When rhombohedral NiOs2O6 (space group No. 146) is calculated with r²SCAN+U, the shear modulus is 101 GPa and the modulus of elasticity in tension is 256 GPa.
We ran r²SCAN+rVV10 on monoclinic BiGaZrO5 (space group No. 14) and found that its theoretical minimum direct energy gap is 3.07 eV.
When a (11-21)-oriented hexagonal RbAg(NO3)F surface (space group No. 187) is calculated with r²SCAN, the surface energy is 0.2 J/m2.
We ran r²SCAN on orthorhombic Ca3Ru (space group No. 65) and found that its formation energy from the elements is 0.1 eV/atom.
When monoclinic GaZr3N5 (space group No. 12) (spin polarization neglected) is calculated with r²SCAN, the D_calc is 5.87 g/cc and the cohesive energy per atom is 6.38 eV/atom.
We ran r²SCAN on A15 Nb3Sn (space group Pm-3n) and found that its formation energy from the elements is -0.2 eV/atom. Experiment gives NbSn0.3333 (alloy, Pm-3n) a formation enthalpy of -21.59 kJ/mol (298 K, Knudsen effusion mass spectrometry at high temperature).
When cubic Li5AgHg3Sb4 (space group No. 215) is calculated with r²SCAN+rVV10, the formation energy from the elements is -0.4 eV/atom.
When Fe5Co4Ge (space group R-3m) (double counting: fixed, bands: pbesol, kelvin: 600) is calculated with PBEsol+DMFT at 600 K with a fixed double counting, paramagnetic, the DMFT bandgap Eg in the PM phase is 0.0 eV, the largest long-lived local moment along one axis in paramagnetic DMFT is 2.47 μ_B and the largest instantaneous local magnetic moment along one axis from DMFT is 2.70 μ_B.
We ran GGA-PBEsol on tetragonal NiPd6TlH2 (space group No. 123) and found that its maximum magnetic moment on an individual atom is 0.89 μ_B, its magnetization is 0.00 T, its magnitude of the spin polarization at the Fermi level is 0.00 % and its energy advantage of parallel spin alignment over the best alternative arrangement is -28 meV per magnetic atom.
We ran r²SCAN on tetragonal Lu4O5 (space group No. 87) and found that its D_calc is 10.66 g/cc, its decomposition energy ΔEd (compound minus competing phases) is 292 meV atom⁻¹, its cohesive energy per atom is 6.78 eV/atom and its density of states at the Fermi energy is 0.26 per eV per atom.
When monoclinic LiMnVF7 (space group No. 9) is calculated with r²SCAN+U, the shear modulus is 19 GPa and the modulus of elasticity in tension is 49 GPa.
When PdAs2O6 (space group P-31m) is calculated with r²SCAN, the formation energy from the elements is -1.1 eV/atom.
When monoclinic InAlSe2S (space group No. 9) is calculated with r²SCAN+rVV10, the cell volume per atom is 26 Å^3/atom.
When a (100)-oriented cubic Cs7LiSn8 surface (space group No. 205) is calculated with r²SCAN (remark: perhaps lowered by a distortion), the surface energy is 0.2 J/m2.
We ran PBE0 on TlMg2OsO6 (space group C2) and found that its net spin moment is 0.0 μB per atom.
We ran r²SCAN on rhombohedral K4CdSbAs (space group No. 160) and found that its net spin moment is 0.0 μB per atom.